Calculated properties

GFN1-xTB (tight binding) gives 413 MAX phase AlTi4N3 (+3% uniaxial strain along [0001]) a volume per atom of 10.4 Å³ per atom. As measured, unstrained AlTi4N3 (P63/mmc) has a volume of 11.33 Å³/atom (diffraction).
LAK predicts that zincblende Sn0.5Ge0.5 has a volume per atom of 30.6 Å³ per atom.
MACE-MPA-0 (machine-learned potential) gives Mg3ZnO4 in Cmmm (-3% biaxial strain in the (001) plane) a volume per atom of 9.4 Å³ per atom.
DFT-PBEsol predicts that Tl4AsF in No. 166 (+2% uniaxial strain along [11-20]) has a volume per atom of 25.5 Å³ per atom.
RPBE predicts that HfZrWC (hafnium zirconium tungsten carbide) in No. 187 (-1% uniaxial strain along [0001]) has a volume per atom of 16.7 Å³ per atom.
PBEsol+D3 gives Al2CS in P3m1 a volume per atom of 15.3 Å³ per atom.
SevenNet-l3i5 (machine-learned potential) predicts that ordered Ba0.5Sr0.5TiS3 in No. 123 has a volume per atom of 22.3 Å³ per atom.
DFT-PBEsol predicts that FeCo2 intermetallic in No. 12 has a volume per atom of 10.7 Å³ per atom.
DFT-PBEsol predicts that Ti4CN in No. 119 (+2% uniaxial strain along [100]) has a volume per atom of 12.9 Å³ per atom.
DFT (LDA) predicts that TiSi2O6 in C222 has a volume per atom of 15.2 Å³ per atom.
DFT-r2SCAN gives HfO2 (hafnium oxide) in No. 29 a volume per atom of 11.0 Å³ per atom. When HfO2 (P21/c) is measured, the volume is 11.53 Å³/atom (diffraction).
DFT-r2SCAN gives PtPdNi2Si4 (platinum palladium nickel silicide) in No. 6 (+2.4% biaxial strain in the (001) plane) a volume per atom of 13.7 Å³ per atom.
GFN1-xTB (tight binding) gives Al4PAs3 in Pmm2 (-0.8% biaxial strain in the (001) plane) a volume per atom of 21.4 Å³ per atom.
BLYP+D3(BJ) predicts that SiO2 in No. 5 has a volume per atom of 16.9 Å³ per atom. In experiments on SiO2 (P3221), the volume is 12.56 Å³/atom (diffraction).
DFT-r2SCAN gives Ta3Al5 intermetallic in No. 47 a volume per atom of 16.1 Å³ per atom.
rev-vdW-DF2 predicts that CoAgAl intermetallic in No. 107 (-1.6% uniaxial strain along [001]) has a volume per atom of 13.8 Å³ per atom.
CHGNet 0.3.0 (machine-learned potential) gives ordered Ge0.5Si0.5O2 in No. 150 (-1.6% biaxial strain in the (0001) plane) a volume per atom of 16.6 Å³ per atom.
DFT (LDA) gives SmTe (samarium telluride) in No. 194 (started as NiAs type) a volume per atom of 31.7 Å³ per atom.
DFT-PBE predicts that AlBiO4 (aluminum bismuth oxide) in No. 152 has a volume per atom of 16.7 Å³ per atom.
DFT-PBEsol predicts that Mg3MnO4 (magnesium manganese oxide) in No. 12 (+0.75% uniaxial strain along [001]) has a volume per atom of 9.7 Å³ per atom.
DFT (LDA) gives ZrBeSi (zirconium beryllium silicide) in No. 194 a volume per atom of 14.0 Å³ per atom.
DFT-PBE predicts that ordered Sc0.25In0.25Ga0.25Al0.25N in No. 1 (P1 order with 67% unlike pairs) has a volume per atom of 13.1 Å³ per atom.
DFT-r2SCAN gives ScIn3O6 (scandium indium oxide) in No. 8 a volume per atom of 13.0 Å³ per atom.
PET-OMat-S+D3(BJ) (machine-learned potential) gives Hg2Cd2SeSTe2 in Pmm2 (-0.5% biaxial strain in the (001) plane) a volume per atom of 30.9 Å³ per atom.